{"formula": "W3Ti", "sg": "Cmmm", "xc": "DFT (PBEsol)", "ρ [g/cm^3]": 15.87, "mean nearest-neighbour distance [Å]": 2.720, "lattice parameter along the a axis [Å]": 3.153, "lattice constant b [Å]": 4.479, "lattice parameter c [Å]": 8.884, "mean Ti-site bond distance (CN = 8) [Å]": 2.735}
{"formula": "Si6C5Ge", "sg": "Cm", "case": "+1.6% uniaxial strain along [001], other dimensions held", "xc": "CHGNet 0.3.0 (machine-learned potential)", "energy difference ΔE with respect to the unstrained lattice [meV/atom]": 2.597, "tension-positive uniaxial stress [GPa]": 4.613}
{"formula": "Ga3ScO6", "sg": "R3", "xc": "DFT (PBE)", "formation energy [eV atom⁻¹]": -2.20}
{"formula": "Os2P2NCl", "sg": "Pc", "case": "[010] axis strained uniaxially by -2.25%", "xc": "DFT (LDA)", "longest Cl bond length in the first coordination shell [Å]": 2.336, "strain averaged over the two transverse directions [%]": 0.494}
{"formula": "Mg6S3Te2Se", "sg": "P31m", "xc": "PET-OMAD-S (machine-learned potential)", "minimum optical phonon frequency ω_min at the Γ point (imaginary modes negative) [cm^-1]": 57.78}
{"formula": "Mg2CdZnO4", "sg": "P4/mmm", "case": "-1.5% biaxial strain in the (100) plane, other dimensions held", "xc": "DFT (PBE)", "mean nearest-neighbour distance [Å]": 2.194, "shortest O–neighbor distance in the first coordination shell [Å]": 2.194, "longest O bond length in the first coordination shell [Å]": 2.228}
{"formula": "HgZnSe2", "sg": "P3m1", "xc": "PBE0", "computed band-gap energy [eV]": 1.33}
{"formula": "Ba3Mo2O7", "sg": "I4/mmm", "case": "-2% biaxial strain in the (110) plane", "xc": "DFT (PBEsol)", "D(E) averaged from about 0.4 eV below to about 0.4 eV above EF [states/eV per atom]": 0.351, "energy difference ΔE with respect to the unstrained lattice [meV/atom]": 10.35, "half-trace of the in-plane stress tensor (compression negative) [GPa]": -5.872}
{"formula": "CrSiTe3", "sg": "R-3", "xc": "r2SCANh", "computed band-gap energy [eV]": 1.04, "experiment": "band gap 0.4 eV (layered rhombohedral R-3, single crystal, 300 K, UV-visible absorption)"}
{"formula": "LaYO3", "sg": "P3m1", "case": "[0001] axis strained uniaxially by +1.5%", "xc": "DFT (LDA)", "atomic volume [Å³/atom]": 14.5}
{"formula": "Li2TaNbO6", "sg": "R3", "case": "R3-type order, 60% pairs of dissimilar atoms", "xc": "DFT (LDA)", "formation energy [eV atom⁻¹]": -2.90}
{"formula": "InGa2P3", "sg": "P3m1", "case": "lattice fixed to that of InGa2As3", "xc": "DFT (LDA)", "incompressibility [GPa]": 46}
{"formula": "RbLuSn2O6", "sg": "Amm2", "case": "at 1.5 GPa", "xc": "DFT (r2SCAN)", "lattice parameter along the a axis [Å]": 8.072, "lattice constant b [Å]": 5.682, "lattice parameter c [Å]": 5.803, "ρ [g/cm^3]": 7.410, "mean nearest-neighbour distance [Å]": 2.126, "mean Rb-site bond distance (CN = 20) [Å]": 3.213}
{"formula": "CoRhNiAl3", "sg": "P4mm", "case": "lattice fixed to that of IrRhNiAl3", "xc": "DFT (LDA)", "computed band-gap energy [eV]": 0.00}
{"formula": "ottemannite Sn2S3", "case": "shear strain of +2.25% between the [010] and [001] directions", "xc": "DFT (LDA)", "harmonic average of the effective mass of holes over crystal directions [m0]": 0.703}
{"formula": "SnGeO4", "sg": "Cmmm", "xc": "rVV10", "atomic volume [Å³/atom]": 11.3}
{"formula": "Eu3Pd4Cd8", "sg": "Fm-3m", "xc": "PBE+U", "total magnetic moment per atom [μ_B/atom]": 1.46}
{"formula": "ZrHfMo4N6", "sg": "P-3m1", "case": "[0001] axis strained uniaxially by -3%", "xc": "LAK", "D(E) averaged from about 0.4 eV below to about 0.4 eV above EF [states/eV per atom]": 0.336}
{"formula": "CsVMo2O8", "sg": "P-3m1", "xc": "SCAN", "largest local magnetic moment (spin contribution) [μ_B]": 1.681}
{"formula": "NiAs-type MoN", "case": "biaxially strained by -2.4% in the (10-10) plane", "xc": "DFT (PBEsol)", "atomic volume [Å³/atom]": 9.5, "experiment": "unstrained MoN (P63mc): volume 10.01 Å³/atom (diffraction)"}
{"formula": "Ni", "sg": "Fm-3m", "xc": "PET-OMat-S (machine-learned potential)", "incompressibility [GPa]": 207, "experiment": "bulk modulus 186 GPa (fcc)"}
{"formula": "Sr6Cr5O15", "sg": "C2", "xc": "PBE+U", "total magnetic moment per atom [μ_B/atom]": 0.46}
{"formula": "Sn3Si5", "sg": "Cmm2", "case": "[100] axis strained uniaxially by +1%", "xc": "hybrid DFT (HSE06)", "computed smallest direct gap [eV]": 0.386}
{"formula": "AlN", "case": "two-dimensional structure", "xc": "PET-OMat-S (machine-learned potential)", "remark": "without LO-TO splitting", "ω_max(Γ) [cm^-1]": 858}
{"formula": "2H-WSe2", "sg": "P63/mmc", "case": "-0.75% biaxial strain in the (0001) plane", "xc": "GFN1-xTB (tight binding)", "computed band-gap energy [eV]": 1.34, "experiment": "unstrained WSe2 (2H, P63/mmc): band gap 1.2 eV (bulk, indirect)"}
{"formula": "CoCuAl5", "sg": "Cm", "xc": "DFT (PBEsol)", "D(E) averaged from about 0.2 eV below to about 0.2 eV above EF [states/eV per atom]": 0.369}
{"formula": "NiSi", "sg": "P63/mmc", "case": "starting from the NiAs-type structure", "xc": "DFT (PBE)", "remark": "doubtful: it includes the strain energy of another functional's geometry", "formation energy [eV atom⁻¹]": -0.39, "experiment": "NiSi (Pnma): formation enthalpy -0.435 eV/atom (298 K)"}
{"formula": "ZnTe", "sg": "F-43m", "case": "biaxially strained by +2% in the (001) plane", "xc": "DFT (PBEsol)", "energy difference ΔE with respect to the unstrained lattice [meV/atom]": 3.624}
{"formula": "GaAlO3", "sg": "R32", "case": "at 5 GPa", "xc": "PET-OMAD-S (machine-learned potential)", "remark": "without LO-TO splitting", "ω_max(Γ) [cm^-1]": 716}
{"formula": "GaAlN2", "sg": "F-43m", "xc": "PBE+D3(BJ)", "remark": "doubtful: it includes the strain energy of another functional's geometry", "energy per atom referenced to the P-4m2 atomic arrangement [meV/atom]": 6.787}
{"formula": "Al5ZnO8", "sg": "F-43m", "xc": "DFT (PBEsol)", "atomic volume [Å³/atom]": 9.6}
{"formula": "NbMoS4", "sg": "P-6m2", "case": "[11-20] axis strained uniaxially by -0.75%", "xc": "PBE+D3(BJ)", "atomic volume [Å³/atom]": 17.8}